{"compound": "Ta2Nb2Ru5 intermetallic", "space_group": "Immm", "method": "HSE06", "formation energy per atom [eV/atom]": -0.33}
{"compound": "Ni2PdCuIn2 intermetallic", "space_group": "P-6m2", "method": "r²SCAN+rVV10", "formation energy per atom [eV/atom]": -0.08}
{"compound": "barium thallium niobium oxide Ba2TlNbO6", "space_group": "I4/m", "method": "r²SCANh", "calculated direct gap Eg,dir [eV]": 3.646}
{"compound": "calcium tin sulfide CaSnS3", "space_group": "Cmcm", "method": "PET-MAD-S 1.6 (machine-learned potential)", "average volume per atom [Å³/atom]": 21.7}
{"compound": "Zr4W intermetallic", "space_group": "I4/m", "method": "PET-OMat-S (machine-learned potential)", "average volume per atom [Å³/atom]": 21.6}
{"compound": "Cr3As2O8", "space_group": "P-1", "system": "constrained to the Cu3As2O8 lattice", "method": "r²SCAN+rVV10", "largest local magnetic moment (spin contribution) [μ_B]": 3.237}
{"compound": "Ti3Al", "space_group": "P63/mmc", "method": "PBEsol", "average volume per atom [Å³/atom]": 16.1, "experiment": "volume 16.72 Å³/atom (300 K, diffraction)"}
{"compound": "PtRu8", "space_group": "I4/mmm", "method": "MACE-MPA-0 (machine-learned potential)", "formation energy per atom [eV/atom]": 0.07}
{"compound": "yttrium scandium iron oxide Y5ScFe2O2", "space_group": "Amm2", "method": "HSE06", "remark": "doubtful: the cell isn't fully relaxed", "average volume per atom [Å³/atom]": 20.3}
{"compound": "hafnium aluminum carbide Hf2AlC", "space_group": "P63/mmc", "system": "constrained to the Ta2AlC lattice", "method": "optB88-vdW", "N(E) within ~0.2 eV of EF [states/eV per atom]": 0.351}
{"compound": "CH7N3O3", "space_group": "P21/c", "method": "rVV10", "formation energy per atom [eV/atom]": -0.32}
{"compound": "FePt6Cu", "space_group": "P4/mmm", "method": "EAM (force field)", "C44 [GPa]": 99.75, "Poisson's ratio νH in the Hill approximation": 0.370, "polycrystalline longitudinal sound velocity [km s⁻¹]": 4.391, "shear sound speed (polycrystalline) [km s⁻¹]": 1.997, "Debye temperature derived from elastic moduli [K]": 278.6}
{"compound": "B11 AuTi", "space_group": "P4/nmm", "system": "+2% biaxial strain parallel to (001), zero out-of-plane strain", "method": "HSE06", "calculated electronic band gap [eV]": 0.00}
{"compound": "LaCoSn6 intermetallic", "space_group": "P4/mmm", "system": "at 1 GPa", "method": "PBEsol", "average volume per atom [Å³/atom]": 25.2}
{"compound": "CuBaSeF", "space_group": "P4/nmm", "method": "r2SCAN", "formation energy per atom [eV/atom]": -2.27}
{"compound": "TaNbWMo intermetallic", "space_group": "P4/nmm", "method": "r2SCAN", "N(E) within ~0.4 eV of EF [states/eV per atom]": 0.728, "energy per atom referenced to the P4mm atomic arrangement [meV/atom]": 1.070}
{"compound": "Te2Se", "space_group": "R3m", "system": "+2.4% biaxial strain parallel to (0001), zero out-of-plane strain", "method": "HSE06+D3", "calculated electronic band gap [eV]": 0.57}
{"compound": "Pt3AuSn8", "space_group": "R-3", "method": "PBEsol", "average volume per atom [Å³/atom]": 23.4}
{"compound": "ZnCa2NSb", "space_group": "P21/m", "system": "+1% biaxial strain parallel to (100), zero out-of-plane strain", "method": "optB88-vdW", "E_strained − E_unstrained [meV/atom]": 1.800, "average in-plane normal stress (+ tensile, − compressive) [GPa]": 1.269}
{"compound": "zinc indium aluminum selenide Zn3InAlSe6", "space_group": "R3", "system": "under biaxial strain of +1.5% in the (0001) plane", "method": "PBEsol", "calculated direct gap Eg,dir [eV]": 1.196}
{"compound": "lithium magnesium iodide Li2MgI4", "space_group": "Cmmm", "method": "LAK", "remark": "doubtful", "directional harmonic mean hole mass ⟨1/mh*⟩⁻¹ [mₑ]": 0.807}
{"compound": "TaZrSTe3", "space_group": "P3m1", "system": "under biaxial strain of -1.5% in the (0001) plane", "method": "rVV10", "calculated electronic band gap [eV]": 0.00}
{"compound": "neptunium bromide NpBr3", "space_group": "P63/m", "system": "under biaxial strain of +0.8% in the (0001) plane", "method": "HSE06", "calculated electronic band gap [eV]": 3.31}
{"compound": "tetragonal SnSrO3", "space_group": "I4/mcm", "method": "revM06", "onset of the high-absorption region (α ≥ 10/μm) [eV]": 6.593, "reflectance (589 nm) [%]": 7.802, "refractive index at a wavelength of 589 nm": 1.775, "k (589 nm)": 0.000, "refractive index at a wavelength of 193 nm": 2.110, "k (193 nm)": 0.092}